Calculated properties

Crystal; Symmetry; System; Functional; Remark; Result; measured
GaNbO4 (gallium niobate); F-43m, no. 216; keeping the AlNbO4 lattice; HSE06 hybrid DFT; -; "average nearest-neighbor distance ⟨d_NN⟩ 1.778 Å; avg. NN distance at the Ga site (4 neighbors) 1.774 Å"; -
In3Ga4P6As; R3m; -1.5% biaxial strain in the (0001) plane; DFT (PBEsol); without LO-TO splitting; maximum zone-center phonon frequency (no LO-TO splitting) 380 cm⁻¹; -
La2Ag3AuSi4 (lanthanum silver gold silicide); C222, no. 21; at 3 GPa; PET-MAD-S 1.6 (machine-learned potential); without LO-TO splitting; maximum zone-center phonon frequency (no LO-TO splitting) 428 cm⁻¹; -
PbS2Se2Zn3; Pm, no. 6; keeping the HgZn3S2Se2 lattice; r2SCAN meta-GGA; -; calculated energy band gap 0.9 eV; -
Be2Cd3S4Se; R3m, no. 160; -; MACE-MPA-0 (machine-learned potential); -; bulk modulus 59 GPa; -
Sr2MnO3 (strontium manganese oxide); Immm, no. 71; -; PBEsol+U; -; "density of states N(E) averaged over approximately E_F ± 0.2 eV 0.107 states/eV per atom; spin polarization near E_F -13.82 %; largest atomic spin magnetic moment 3.741 μB"; -
GdAg2Si2; I4/mmm; -; HSE06 hybrid DFT; -; magnetic moment per atom 0.0 μ_B/atom; -
In3Te4; R-3m; -1% biaxial strain in the (0001) plane; rVV10; -; strain perpendicular to the (0001) plane 1.250 %; -
Ba2PbSnO6; C2/m; -; DFT (PBEsol); doubtful; static dielectric constant κ 24; -
Sc2HfN2 (scandium hafnium nitride); Immm, no. 71; -; MACE-MPA-0 (machine-learned potential); -; formation energy -1.6 eV per atom; -
Sr2NiCuSb2 (strontium nickel copper antimonide); P-6m2, no. 187; (0001) biaxial strain, ε = -2.4%; MACE-MPA-0 (machine-learned potential); -; "strain energy 12.44 meV atom⁻¹; ⟨σ_∥⟩ (tension positive) -3.329 GPa"; -
Hg2STe; Pmn21, no. 31; at 1.5 GPa; HSE06 hybrid DFT; -; calculated energy band gap 0.0 eV; -
V3Al; P4/mmm; -0.8% biaxial strain in the (100) plane; MACE-MPA-0 (machine-learned potential); without LO-TO splitting; maximum zone-center phonon frequency (no LO-TO splitting) 291 cm⁻¹; -
hcp Au; P63/mmc; -1% uniaxial strain along [11-20]; SevenNet-0 (machine-learned potential); -; V/N 18 A^3/atom; unstrained Au (P63/mmc): volume = 17.77 Å³/atom (diffraction)
TaNb4 intermetallic; I4/m, no. 87; -; HSE06 hybrid DFT; -; formation energy 0.0 eV per atom; -
KNaSr2Br6 (potassium sodium strontium bromide); R3, no. 146; -; PBEsol+D3(BJ); doubtful: it includes the strain energy of another functional's geometry; formation energy -2.2 eV per atom; -
Ni3AgN; Pm-3m; -1.5% biaxial strain in the (001) plane; PBEsol+DMFT; -; "largest screened d-shell local moment in the paramagnetic phase 0.270 μB; largest instantaneous d-shell magnetic moment 1.055 μB; quasiparticle mass enhancement 1.756"; -
CHf2N4; P-3m1, no. 164; -; PET-MAD-S 1.6 (machine-learned potential); -; formation energy -1.3 eV per atom; -
AgTi4 intermetallic; I4/mmm, no. 139; +3% shear deformation between [100] and [001]; r2SCAN meta-GGA; -; "density of states N(E) averaged over approximately E_F ± 0.2 eV 1.208 states/eV per atom; strain energy 3.308 meV atom⁻¹; σ_shear 2.118 GPa"; -
BaMgPd2Zn2 intermetallic; P-3m1, no. 164; -; WC; -; density of states N(E) averaged over approximately E_F ± 0.2 eV 0.409 states/eV per atom; -
ScHfNi intermetallic; P4/nmm, no. 129; keeping the YHfNi lattice; r2SCAN meta-GGA; -; "average nearest-neighbor distance ⟨d_NN⟩ 2.603 Å; mean first-shell distance at the Sc site 2.600 Å"; -
Cr5Ru3; P4/mmm; -; HSE06 hybrid DFT; -; wavenumber of the lowest-lying optical phonon at the Brillouin zone centre (negative if imaginary) -57.52 cm⁻¹; -
Rb2PdS2; Immm; +1% uniaxial strain along [100]; r2SCAN meta-GGA; -; "wavenumber of the lowest-lying optical phonon at the Brillouin zone centre (negative if imaginary) 57.92 cm⁻¹; average high-frequency dielectric constant 5.135; directionally averaged long-wavelength refractive index 2.266"; -
stannite Cu2GeHgS4; I-42m, no. 121; -; r2SCAN meta-GGA; doubtful; c-axis κ_lat at 300 K 1.371 W/m·K; -
Zr4Al intermetallic; I4/m, no. 87; -; HSE06 hybrid DFT; -; V/N 22 A^3/atom; -
B3NP2; Imm2, no. 44; -; r2SCAN meta-GGA; -; "unit-cell edge length a 3.009 Å; lattice parameter b 9.035 Å; unit cell dimension c 4.244 Å; ρ 3.119 g/cm^3; average nearest-neighbor distance ⟨d_NN⟩ 1.724 Å; d_min(B–first shell) 1.584 Å"; -
MgNb2Rh3; P4/mmm; -; r2SCAN meta-GGA; -; "ρ 9.315 g/cm^3; average nearest-neighbor distance ⟨d_NN⟩ 2.725 Å; unit-cell edge length a 2.934 Å; unit cell dimension c 10.74 Å; avg. NN distance at the Rh site (12 neighbors) 2.805 Å"; -
AlIn2P2Sb; P3m1, no. 156; keeping the In2GaP2Sb lattice; PET-OMat-S (machine-learned potential); without LO-TO splitting; maximum zone-center phonon frequency (no LO-TO splitting) 325 cm⁻¹; -
YTi2TaO8 (yttrium titanium tantalum oxide); I-4m2, no. 119; -; DFT (PBEsol); -; "elastic stiffness constant C13 128.7 GPa; elastic stiffness constant C33 400.3 GPa; elastic stiffness constant C44 40.56 GPa; Poisson's ratio from the Hill-averaged bulk and shear moduli 0.357; longitudinal sound speed in the polycrystalline material 7.091 km/s; v_t (polycrystal) 3.347 km/s"; -
CsLiCdSe2 (cesium lithium cadmium selenide); I-4m2, no. 119; -; HSE06 hybrid DFT; -; calculated E_g^dir 2.638 eV; -
Mg4S4SeTeZn2; Cm, no. 8; +3% shear deformation between [001] and [010]; PET-OMat-S (machine-learned potential); without LO-TO splitting; maximum zone-center phonon frequency (no LO-TO splitting) 339 cm⁻¹; -
D03 triiron aluminide; -; -; DFT (PBEsol); -; calculated energy band gap 0.0 eV; band gap = 0 eV (metallic, no gap)